DFT results

compound  symmetry  system  experiment  theory  result
Sn2C3Si3  Cm  -  -  DFT-LDA  calculated energy gap 0.0 eV
NaScMn2O4  P4/nmm  -  -  PBE+U  formation energy from the elements -2.3 eV per atom
ordered Na<sub>0.5</sub>Li<sub>0.5</sub>MnS<sub>2</sub>  #6  -  -  GGA-PBE  D<sub>calc</sub> 2.528 g/cm3; nearest-neighbor distance averaged over all atoms 2.307 Å; unit-cell edge length a 6.612 Å; unit-cell parameter b 3.888 Å; c 6.848 Å; interaxial angle β in the conventional cell 90.75 °
ZnCd<sub>2</sub>S<sub>3</sub>  #44  -  -  HSE06@PBE  calculated minimum direct band gap 2.163 eV
TaVSe5  Pm  -  -  GGA-PBE  formation energy from the elements -0.4 eV per atom
3C-SiC  F-43m  +1.5% shear strain between [001] and [110]  unstrained SiC (3C, F-43m): band gap = 2.39 eV (298 K)  DFT-LDA  calculated energy gap 1.2 eV
chalcopyrite MgSiN<sub>2</sub>  -  biaxial ε<sub>∥</sub> = +2.25%, (001) plane  -  GGA-PBE  (001) out-of-plane strain -3.495 %
ordered Hf<sub>0.6</sub>Zr<sub>0.4</sub>N  #12  -2.4% [001] uniaxial strain  -  GGA-PBE  DOS at the Fermi level 0.294 states/eV per atom; energy difference ΔE with respect to the unstrained lattice 10.11 meV atom⁻¹; applied uniaxial stress (σ > 0 for tension) -11.68 GPa
Co3S4  Fd-3m  +2% biaxial strain in the (001) plane  unstrained Co3S4 (Fd-3m): volume = 14.91 Å³/atom (diffraction)  PET-MAD-S 1.6 (machine-learned potential)  volume per atom 14 Å³/atom
ZrHf<sub>2</sub>C<sub>3</sub>  #139  -  -  GGA-PBEsol  density of states N(E) averaged over approximately E<sub>F</sub> ± 0.2 eV 0.139 states/eV per atom
CuZr<sub>3</sub>  #221  -1.5% [111] uniaxial strain  -  PET-OMat-S (machine-learned potential)  volume per atom 20 Å³/atom
TeSeO<sub>6</sub>  #191  -  -  DFT-LDA  calculated energy gap 0.0 eV
W2Mo2SeTe7  P3m1  -1% biaxial strain in the (0001) plane  -  HSE06@PBE  calculated minimum direct band gap 1.385 eV
BiSbSe<sub>3</sub>  -  2D slab  -  PET-OMat-S (machine-learned potential)  formation energy from the elements -0.3 eV per atom
Hf<sub>2</sub>CN  #12  -  -  GGA-PBE  density of states N(E) averaged over approximately E<sub>F</sub> ± 0.2 eV 0.229 states/eV per atom
ordered Bi<sub>2</sub>Se<sub>0.75</sub>S<sub>0.25</sub>  #156  +2.4% [0001] uniaxial strain  -  PW91  density of states N(E) averaged over approximately E<sub>F</sub> ± 0.4 eV 0.422 states/eV per atom